Al2Te2ClI (space group Cm), titanium substitutional on aluminum (Ti_Al) (next to 1 Cl), 1 in 12 | RS-DDH | calculated largest eigenvalue gap in the neighborhood of the Fermi level 3.070 eV | calculated energy of the lowest unoccupied state relative to the highest occupied state 3.070 eV | total spin moment ms of the cell 1 μ_B | largest local spin magnetic moment μ_spin 0.846 μ_B
In3Ga2AlN6 (space group R3), lead substitutional on gallium (Pb_Ga) (site 1 of 2), 1 in 4 | HSE06 (remark: doubtful: the moment doesn't fit the electron count, so bands are partly filled on this k-mesh) | calculated largest eigenvalue gap in the neighborhood of the Fermi level 0.422 eV | calculated energy of the lowest unoccupied state relative to the highest occupied state 0.000 eV | total spin moment ms of the cell 0.750 μ_B | largest local spin magnetic moment μ_spin 0.137 μ_B
Li2O (space group Fm-3m), rhenium substitutional on lithium (Re_Li), 3.85% Re | PBEsol0 (remark: doubtful) | calculated largest eigenvalue gap in the neighborhood of the Fermi level 3.213 eV [experiment: undoped Li2O (Fm-3m): band gap 8.0 eV]
PtS (space group P42/mmc), Mg substituting for Pt, 6.25% Mg | HSE06 | calculated largest eigenvalue gap in the neighborhood of the Fermi level 1.505 eV | calculated energy of the lowest unoccupied state relative to the highest occupied state 1.505 eV [experiment: undoped PtS (P42/mmc): optical gap 0.8 eV (298 K)]
Li3H3N2 (space group Pm), neutral nitrogen vacancy (V_N) (4-fold site), 32-atom cell | HSE06 (remark: doubtful: a missing or small moment may come from starting with too little spin, or none) | calculated largest eigenvalue gap in the neighborhood of the Fermi level 2.744 eV | calculated energy of the lowest unoccupied state relative to the highest occupied state 0.000 eV | total spin moment ms of the cell 0.000 μ_B | largest local spin magnetic moment μ_spin 0.000 μ_B
Cu2ZnGeS2Te2 (space group C2), phosphorus substitutional on sulfur (P_S), 1 in 8 | HSE06 | calculated largest eigenvalue gap in the neighborhood of the Fermi level 0.609 eV | calculated energy of the lowest unoccupied state relative to the highest occupied state 0.000 eV
Zn3Si3WO12 (space group R3) | EV93 | calculated largest eigenvalue gap in the neighborhood of the Fermi level 4.012 eV | calculated energy of the lowest unoccupied state relative to the highest occupied state 4.012 eV
CdZn2STe2 (space group P3m1) | HSE06 | calculated largest eigenvalue gap in the neighborhood of the Fermi level 1.601 eV | calculated energy of the lowest unoccupied state relative to the highest occupied state 1.601 eV
akimotoite (MgSiO3) (space group R-3) | DD-r²SCANH | calculated largest eigenvalue gap in the neighborhood of the Fermi level 10.25 eV | calculated energy of the lowest unoccupied state relative to the highest occupied state 10.25 eV [experiment: MgSiO3 (enstatite, Pbca): band gap 8.8 eV (300 K, normal-incidence specular reflectance)]
LiScPb2O6 (space group R3), indium substitutional on lead (In_Pb) (site 1 of 2), 12.5% In | PBE0 (remark: doubtful: the run may have ended in a false, metastable or unconverged electronic or spin state) | calculated largest eigenvalue gap in the neighborhood of the Fermi level 2.034 eV | calculated energy of the lowest unoccupied state relative to the highest occupied state 0.000 eV
B1 MgSe, silver substitutional on magnesium (Ag_Mg), 1 in 27 | PBEsol | calculated largest eigenvalue gap in the neighborhood of the Fermi level 1.423 eV | calculated energy of the lowest unoccupied state relative to the highest occupied state 0.000 eV [experiment: undoped MgSe (zinc blende, F-43m): band gap 4.05 eV (300 K)]
Cs2U2O7 (space group C2/m), neutral oxygen vacancy (V_O) (4-fold site), 33-atom cell | HSE06 (remark: doubtful) | calculated largest eigenvalue gap in the neighborhood of the Fermi level 2.161 eV
Ag5F3Br2 (space group C2/m), neutral Ag vacancy (4-fold site), 30-atom cell | r2SCAN | calculated largest eigenvalue gap in the neighborhood of the Fermi level 0.847 eV | calculated energy of the lowest unoccupied state relative to the highest occupied state 0.000 eV
K2YSbS4 (space group P2/m), neutral potassium vacancy (V_K) (site 1 of 2), 32-atom cell | HSE06 | calculated largest eigenvalue gap in the neighborhood of the Fermi level 2.033 eV | calculated energy of the lowest unoccupied state relative to the highest occupied state 0.000 eV
Ag2ZnSnS2Te2 (space group Fmm2), neutral sulfur vacancy (V_S), 32-atom cell | HSE06 | calculated largest eigenvalue gap in the neighborhood of the Fermi level 0.353 eV | calculated energy of the lowest unoccupied state relative to the highest occupied state 0.353 eV
KH3Cu2Se2O10 (space group C2/m), neutral hydrogen vacancy (V_H) (2-fold site), 36-atom cell | PBEsol0 (remark: doubtful) | calculated largest eigenvalue gap in the neighborhood of the Fermi level 2.819 eV | total spin moment ms of the cell 3 μ_B